DFT results

We ran PBE+D3(BJ) on Hf2ZrTiS8 in P2/m, #10 ([010] axis strained uniaxially by +1.5%) and found that its mean atomic volume is 21.1 Å^3/atom. We ran rVV10 on ZrMoTe4 in P2/m, #10 and found that its D(E) averaged from about 0.2 eV below to about 0.2 eV above E_F is 0.751 states/eV per atom. We ran PBEsol+SOC on MnHg in P4/mmm, #123 (at the lattice parameters of PdHg) and found that its magnetization M is 1.83 μB per atom. When MgCo6P4 in P-6m2, #187 (uniaxial ε_[0001] = +2%, ε_⊥ = 0) is calculated with PBEsol, the D(E) averaged from about 0.4 eV below to about 0.4 eV above E_F is 0.587 states/eV per atom, the E_strained − E_unstrained is 4.428 meV/atom and the uniaxial stress (tension positive) is 6.298 GPa. We ran revTPSS on B2 IrAl in Pm-3m and found that its ⟨v_F⟩ is 4.069 10⁵ m/s. We ran PBEsol on Ag2AlGaSe4 in I-4, #82 and found that its mean atomic volume is 24.5 Å^3/atom. When SiC3O8 in C2, #5 is calculated with LDA, the calculated energy band gap is 6.47 eV. We ran r2SCAN on BaVO2S in Pmm2, #25 ([010] axis strained uniaxially by +0.75%) and found that its magnetization M is 0.20 μB per atom. We ran SevenNet-l3i5+D3(BJ) (machine-learned potential) on hexagonal La2O3 in P-3m1 and found that its mean atomic volume is 16.2 Å^3/atom. Measurements on La2O3 (Ia-3) find a volume of 18.62 Å³/atom (diffraction). When YTlO3 in R32, #155 is calculated with r2SCAN, the lowest q = 0 optical phonon frequency ν_opt (minus sign if imaginary) is 103.1 1/cm. We ran r2SCAN on a nanosheet of InS (uniaxial ΔL/L_0 = +3.2% along the in-plane direction orthogonal to a shortest lattice vector) (remark: doubtful) and found that its harmonic mean of the directional hole effective masses is 2.835 m_e. We ran PBEsol on a sheet of InSbS3 and found that its formation energy per atom is -0.42 eV atom⁻¹. When ZrGe2N4 in R3m, #160 ([0001] axis strained uniaxially by -1.5%) is calculated with HSE06, the calculated energy band gap is 2.23 eV. When CdGeO3 in R-3c, #167 (+2% (0001) biaxial strain) is calculated with PBEsol, the m_e* is 0.16 m_e. When Ta10NiGa7 in P-31m is calculated with PBE, the cell parameter a is 7.945 Å and the cell parameter along the c axis is 5.415 Å. When LiMn2Te4 in Fd-3m, #227 (ferromagnetically ordered) is calculated with HSEsol, the calculated energy band gap is 0.00 eV. When ReCrS4 in P-6m2, #187 is calculated with rVV10, the formation energy per atom is -0.55 eV atom⁻¹. We ran PBE on ordered GaP0.5As0.5 in Cm, #8 (+3% (001) biaxial strain) and found that its cell parameter a is 13.58 Å, its cell length b is 4.096 Å, its cell parameter along the c axis is 6.787 Å, its ρ_calc is 4.404 g/cc, its nearest-neighbor distance averaged over all atoms is 2.436 Å and its shortest As–neighbor distance in the first coordination shell is 2.492 Å. We ran GW (G0W0@PBE) on GaAlSeS in P3m1 and found that its calculated energy band gap is 2.06 eV. When ordered In0.75Ga0.25N in P3m1, #156 (-1% (0001) biaxial strain) is calculated with GFN1-xTB (tight binding), the mean atomic volume is 15.9 Å^3/atom. We ran GFN1-xTB (tight binding) on ordered Ga0.2Al0.8P in Imm2, #44 and found that its G_VRH is 37.68 GPa and its modulus of elasticity (Hill average) is 95.23 GPa. We ran PBE+D3(BJ) on HfS3 in P21/m, #11 (+1.5% (001) biaxial strain) and found that its E_strained − E_unstrained is 3.942 meV/atom and its average in-plane normal stress (+ tensile, − compressive) is 2.177 GPa. When Ba2CaAs2 in Cmc21, #36 (+1.2% (001) biaxial strain) is calculated with PBEsol, the cell parameter a is 4.767 Å, the cell length b is 18.03 Å, the cell parameter along the c axis is 8.142 Å, the ρ_calc is 4.408 g/cc, the nearest-neighbor distance averaged over all atoms is 3.039 Å and the shortest Ca–neighbor distance in the first coordination shell is 2.878 Å. When TaMnC in I-4m2, #119 is calculated with PET-OMat-S (machine-learned potential) (remark: not the ground state), the mean atomic volume is 12.4 Å^3/atom.